HSE06+D3 predicts that rhombohedral Br<sub>6</sub>Cu<sub>2</sub>Sn (#148) (at a pressure of 4 GPa) has an a-axis length of 6.505 Å, a unit cell dimension c of 17.59 Å, a ρ of 5.606 g cm⁻³, an average nearest-neighbor distance of 2.388 Å, a shortest Sn–neighbor distance in the first coordination shell of 2.596 Å and a d<sub>max</sub> from Sn to its first coordination shell of 2.596 Å.
PET-OMat-S (machine-learned potential) gives orthorhombic Ba<sub>4</sub>O<sub>8</sub>SnZr (#65) an average lattice thermal conductivity at 300 K of 3.297 W/(m·K) and an isotopically pure lattice thermal conductivity κ<sub>pure</sub> at 300 K, averaged over x, y and z of 3.307 W/(m·K).
PET-MAD-S 1.6 (machine-learned potential) predicts that orthorhombic AlHg<sub>2</sub> (#65) has a min. optical phonon freq. at Γ (imag. as negative) of -76.62 cm⁻¹.
HSE06+D3(BJ) gives 1T-titanium disulfide (under uniaxial strain of -1% in the [11-20] direction) a mean atomic volume of 18 Å³ per atom. Experiment gives unstrained TiS2 (P-3m1) a volume of 18.96 Å³/atom (diffraction).
PBEsol predicts that tetragonal CdCuZn<sub>2</sub> (#123) has a ρ<sub>0λ</sub> within the basal plane of 10.23 10⁻¹⁶ Ω m², a ρλ along the c-axis of 11.81 10⁻¹⁶ Ω m² and a Voigt-Reuss-Hill Poisson ratio ν<sub>VRH</sub> of 0.380.
MACE-MPA-0 (machine-learned potential) predicts that Cu6InSn (P-6m2) has a Voigt–Reuss–Hill shear modulus of 34.39 GPa, a Young's modulus (Voigt–Reuss–Hill average) of 93.06 GPa, a C11 of 141.0 GPa, a C12 of 84.32 GPa, a C13 of 82.89 GPa and a C33 of 172.2 GPa.
PBEsol predicts that rhombohedral N<sub>3</sub>TaV<sub>2</sub> (#155) has a density of states within about 0.2 eV of the Fermi energy of 0.113 states/eV per atom, a Voigt–Reuss–Hill shear modulus of 252.8 GPa, a Young's modulus (Voigt–Reuss–Hill average) of 613.0 GPa, a C11 of 638.9 GPa, a C12 of 217.4 GPa and a C13 of 150.7 GPa.
PBEsol predicts that rhombohedral AlBaCu<sub>2</sub> (#160) (using the BaMgCu<sub>2</sub> cell parameters) has a density of states within about 0.2 eV of the Fermi energy of 0.742 states/eV per atom, an average v<sub>F</sub> of 4.515 10⁵ m/s, a direction-averaged Drude plasma frequency of 4.763 eV, an in-plane Drude plasma frequency of 5.538 eV, an ω<sub>p</sub> ∥ c of 2.595 eV and a direction-averaged ρλ of 13.92 10⁻¹⁶ Ω m².
HISS+SOC gives Pb2Zn3CdO6 (C2) (remark: without LO-TO splitting) a highest-frequency Γ mode without LO–TO splitting of 621 cm⁻¹.
HSE06 gives eta-AuSn<sub>4</sub> (#68) ((001) biaxial strain, ε = +1.6%) (remark: without LO-TO splitting) a highest-frequency Γ mode without LO–TO splitting of 135 cm⁻¹.
PBEsol gives W4CuAl3 (P3m1) a computed E<sub>gap</sub> of 0.0 eV.
PBEsol gives tetragonal AsBa<sub>2</sub>Cs<sub>2</sub>Sb (#99) a mean atomic volume of 47 Å³ per atom.
HSE06 predicts that Au3Ag2 (C2/m) (-2.4% biaxial strain in the (001) plane) (remark: doubtful) has a ΔE vs. the undeformed cell of 9.010 meV atom⁻¹.
r2SCAN predicts that tetragonal AgMgNaS<sub>4</sub>Sn (#82) (under uniaxial strain of +2.4% in the [001] direction) has an ε<sub>s</sub> of 7.
PBEsol predicts that rhombohedral BCl<sub>2</sub>CsO<sub>3</sub>Zn<sub>2</sub> (#155) has an E<sub>form</sub> of -1.9 eV atom⁻¹.
r2SCAN gives cubic Al<sub>2</sub>Pd (#225) ((001) biaxial strain, ε = +1.2%) a mean atomic volume of 17 Å³ per atom.
r2SCAN+rVV10 predicts that monoclinic P<sub>6</sub>Si<sub>5</sub>Sn (#8) has an E<sub>form</sub> of -0.1 eV atom⁻¹.
r2SCAN+rVV10 predicts that monoclinic ClTeTl<sub>3</sub> (#12) has a mean atomic volume of 34 Å³ per atom.
PBEsol predicts that orthorhombic Ge<sub>2</sub>Pb (#44) has a density of states within about 0.2 eV of the Fermi energy of 0.144 states/eV per atom, a Voigt–Reuss–Hill shear modulus of 23.83 GPa, a Young's modulus (Voigt–Reuss–Hill average) of 61.29 GPa, a Voigt-Reuss-Hill Poisson ratio ν<sub>VRH</sub> of 0.286, an aggregate compressional wave velocity V<sub>P</sub> of 3.406 km/s and a polycrystalline transverse sound velocity of 1.864 km/s.
PBEsol gives Sc2ZnIn (Fm-3m) a density of states within about 0.2 eV of the Fermi energy of 0.797 states/eV per atom, an average v<sub>F</sub> of 2.623 10⁵ m/s, a direction-averaged Drude plasma frequency of 2.953 eV and a direction-averaged ρλ of 17.49 10⁻¹⁶ Ω m².
r2SCAN predicts that trigonal Sn<sub>2</sub>TaTi<sub>3</sub> (#164) has a bulk resistivity at room temperature of 75 μΩ·cm.
modified Tersoff (force field) gives Si (Ia-3) (at 4 GPa) a mean atomic volume of 17 Å³ per atom. Measurements on Si (Ia-3) at ambient pressure find a volume of 18.26 Å³/atom (diffraction).
PBEsol predicts that NiZn2Si (I-4m2) (on the lattice of NiCu2Si) has an average nearest-neighbor distance of 2.486 Å and a mean Zn-site bond distance (CN = 12) of 2.502 Å.
PBEsol predicts that tetragonal Cu<sub>4</sub>SbSn (#123) (using the Ag<sub>4</sub>SnSb cell parameters) has a density of states within about 0.2 eV of the Fermi energy of 0.411 states/eV per atom.